Compound; Space group; Functional; Remark; Calculated Eg [eV]; measured
Ba₂SrNbO₆H; P2₁; DD-r²SCANH with spin-orbit coupling; -; 6.2; -
AcLaO₂Te; Cmcm; DD-r²SCANH with spin-orbit coupling; -; 3.2; -
scandium aluminum silicide Sc₂AlSi₂; Immm; DFT-PBEsol; -; 0.0; -
sodium tin oxide Na₆SnO₅; I4mm; hybrid DFT (HSE06); -; 3.4; -
samarium manganese antimonide SmMn₃Sb₃; Cmcm; hybrid DFT (HSE06); 4f levels left out; 0.5; -
yttrium rhenium boride YReB₄; Pbam; DFT (r2SCAN); -; 0.0; -
potassium aluminum telluride KAlTe₂; C2/c; DD-RSH-CAM with spin-orbit coupling; -; 3.4; -
matlockite-type BaBrF; P4/nmm; GW (G₀W₀@r²SCAN); -; 7.8; optical gap = 7.6 eV (excitation spectrum threshold)
RbAc2CuSe4; Cmcm; hybrid DFT (HSE06); -; 2.1; -
cesium lithium antimonide CsLi₂Sb; Fm3̄m; hybrid DFT (HSE06); -; 1.2; -
Ca3SbN; Pm-3m; hybrid DFT (HSE06); -; 1.1; -
ScRh6P4; P-6m2; DFT-PBE; -; 0.0; -